DFT results

| Formula | Space group | System | experiment | Theory | Remark | Result |
|---|---|---|---|---|---|---|
| KUCuS3 | #63 | - | - | AM05 | - | density of states N(E) averaged over approximately EF ± 0.4 eV 1.010 states/eV per atom; spin polarization near EF 97.33 %; maximum spin magnetic moment on a single atom 1.971 μB |
| Sr2NbIrO6 | #225 | - | - | DFT-HSE06 | - | formation energy from the elements -2.5 eV per atom |
| C5H8Se3 | #15 | - | - | r²SCAN+rVV10 | - | directionally averaged hole effective mass (harmonic mean) 1.847 m0 |
| V2InN | #194 | - | - | PBEsol+DMFT | - | maximum long-time d-shell magnetic moment in the paramagnetic phase 0.300 μB; largest instantaneous d-shell magnetic moment 1.857 μB; quasiparticle mass renormalization 1.364 |
| Y4AuAsSe2 | #2 | - | - | PET-OMAD-S (machine-learned potential) | - | G_VRH 36.90 GPa; VRH-averaged elastic modulus E 95.95 GPa; highest phonon frequency at q = 0 for the cell used in the calculation 207.4 cm-1; total energy with respect to the P2/m-ordered phase -4.925 meV per atom; polycrystalline Poisson's ratio ν (Hill average) 0.300; longitudinal wave speed cL in a polycrystal 4.335 km/s |
| FePtNi | #38 | - | - | DFT-PBEsol | - | mean atomic volume 12 Å^3/atom |
| BaSbO3 | C2/m | - | BaSbO3 (breathing-distorted cubic perovskite, Fm-3m): smallest direct gap = 2.54 eV (powder, 300 K, diffuse reflectance spectroscopy) | DFT-r2SCAN | - | calculated band gap Eg 0.9 eV |
| BaCu2SnS4 | #23 | at 2 GPa | - | PET-OMat-S (machine-learned potential) | - | mean atomic volume 23 Å^3/atom |
| full-Heusler ZrCo2Ga | - | +1% biaxial strain in the (001) plane | - | DFT (LDA) | - | magnetization M 0.2 Bohr magnetons per atom |
| LaYFe2CSi2 | #8 | +2.4% uniaxial strain along [010], other dimensions held | - | DFT-r2SCAN | - | density of states N(E) averaged over approximately EF ± 0.2 eV 0.427 states/eV per atom; energy relative to the unstrained structure 7.393 meV per atom; uniaxial stress (+ tensile, − compressive) 5.821 GPa |
| Cs2KVI6 | Fm-3m | - | - | TM | - | spin polarization near EF 99.97 %; maximum spin magnetic moment on a single atom 1.916 μB |
| V5W2 | #166 | on the lattice of Ta5W2 | - | r²SCAN+SOC | - | calculated band gap Eg 0.0 eV |
| CoPt6In | #123 | +1% biaxial strain in the (001) plane, other dimensions held | - | DFT-PBEsol | not the ground state | magnetization M 0.4 Bohr magnetons per atom |
| Zr6RuC | #2 | - | - | MACE-MPA-0 (machine-learned potential) | - | bulk elastic modulus 116 GPa |
| CsHfI3 | #194 | - | - | DFT (LDA) | - | mean atomic volume 35 Å^3/atom |
| Mn3Si | #221 | on the lattice of Mn3Ge | - | DFT-PBEsol | - | magnetization M 1.2 Bohr magnetons per atom |